First-principles data

Calculations on SrLaNaSTe$_2$ [Cmcm] (keeping the SrLaAgSTe$_2$ lattice) with DFT-r2SCAN yield a mean distance to the nearest neighbour of 2.864 Å and a mean distance from the Na site to its 4 nearest neighbours of 2.770 Å.

Calculations on Mg$_2$PbCl$_6$ [P$\bar{3}$1m] (+3% (0001) biaxial strain, out-of-plane dimension fixed) with TM (remark: doubtful) yield a hole mass (harmonic mean over directions) of 1.187 m_e.

Calculations on Y$_3$MoO$_6$ [R$\bar{3}$] with DFT-r2SCAN (remark: doubtful: a missing or small moment may come from starting with too little spin, or none) yield a lattice constant a of 9.841 Å, a lattice constant c of 9.418 Å, a density of 5.785 g/cm³, a mean distance to the nearest neighbour of 2.136 Å, a shortest distance from Mo to its first shell of neighbours of 2.017 Å and a longest distance from Mo to its first shell of neighbours of 2.158 Å.

With DFT-PBEsol, we obtain for Y$_4$Hf$_3$Ge$_3$O$_{18}$ [Cm] a volume of 12.4 Å³/atom.

Calculations on MgTaCo$_2$ [Fm$\bar{3}$m] with MS1 yield a formation energy of -0.20 eV/atom.

Calculations on Ru$_4$NiSi$_5$ [C2/m] with SevenNet-l3i5 (machine-learned potential) yield a formation energy of -0.56 eV/atom.

Calculations on CAuClSe [Cmcm] (-1% (010) biaxial strain) with rVV10 yield a hole mass (harmonic mean over directions) of 1.061 m_e, an energy relative to the unstrained cell of 0.332 meV/atom and a mean in-plane stress, positive in tension of -0.208 GPa.

Calculations on Au$_2$InSn [R$\bar{3}$m] with OFR2 (remark: doubtful: it relaxed to a cell whose proportions differ from the given one's by over 8%) yield a formation energy of -0.16 eV/atom.

With v2-sregTM, we obtain for MnFe$_3$Si$_4$ [R3] (+1.6% (0001) biaxial strain) a theoretical band gap of 0.00 eV.

Calculations on Cd4SeTe3 [P3m1] with SevenNet-0 (machine-learned potential) yield an elastic constant C44 of 8.89 GPa, a Poisson's ratio (Hill average) of 0.375, a longitudinal speed of sound in a polycrystal of 2.995 km/s, a transverse speed of sound in a polycrystal of 1.340 km/s and an elastic Debye temperature of 137.9 K.

Calculations on Al$_5$P$_4$Sb [R3m] with PET-OMat-S (machine-learned potential) yield a volume of 22.5 Å³/atom.

Calculations on MnTe$_2$ [Pnnm] with PBEsol+SOC yield a net magnetic moment of 0.00 μB/atom.

Calculations on Hg$_2$Zn$_5$S$_4$Se$_3$ [R3m] with Stillinger-Weber (force field) yield a bulk modulus of 75 GPa.

Calculations on Pb3Be3S2Se4 [Cm] with DFT-r2SCAN yield a hole mass (harmonic mean over directions) of 0.613 m_e and a median energy of the optical transitions of 4.831 eV.

With DFT-PBEsol, we obtain for HfZr$_2$Mg$_3$ [I4/mmm] (-3% (110) biaxial strain) a density of states within about 0.4 eV of the Fermi level of 0.782 states/eV per atom, an energy relative to the unstrained cell of 4.434 meV/atom and a mean in-plane stress, positive in tension of -0.949 GPa.

Calculations on In2Ga4PSb5 [Cm] with DFT-PBEsol yield a formation energy of -0.12 eV/atom.

With WC, we obtain for MnCu5P [P4/mmm] a net magnetic moment of 0.61 μB/atom.

With DFT-r2SCAN, we obtain for Zr6In2N [P4/mmm] a volume of 20.2 Å³/atom.

Calculations on ZnSnSSe [P6$_3$mc] with r²SCAN+rVV10 yield an onset of strong absorption (10 per μm) of 2.140 eV, a reflectance at 589 nm of 29.52 %, a refractive index at 589 nm of 3.322, an extinction coefficient at 589 nm of 0.418, a refractive index at 193 nm of 1.834 and an extinction coefficient at 193 nm of 1.869.

Calculations on Sr$_3$V$_2$O$_8$ [C2] with DD-r²SCANH yield a theoretical band gap of 6.33 eV. Measurements on Sr3V2O8 (R-3m) find a band gap of 3.45 eV (powder, 295 K, UV-visible diffuse reflectance).

With DFT-PBEsol, we obtain for LuInSe$_2$ [R$\bar{3}$m] (remark: without LO-TO splitting) a highest zone-center phonon frequency of 165 cm-1.

With SCAN+rVV10, we obtain for Cd$_3$PtGa$_3$Ge$_2$ [P$\bar{6}$2m] a volume of 18.6 Å³/atom.

With DFT (LDA), we obtain for MnN$_2$Se$_2$ [C2/m] (ferromagnetic alignment) a net magnetic moment of 0.52 μB/atom.

Calculations on Ta$_4$Ir$_5$P$_5$ [I$\bar{4}$] with TASK yield a theoretical smallest direct gap of 1.622 eV.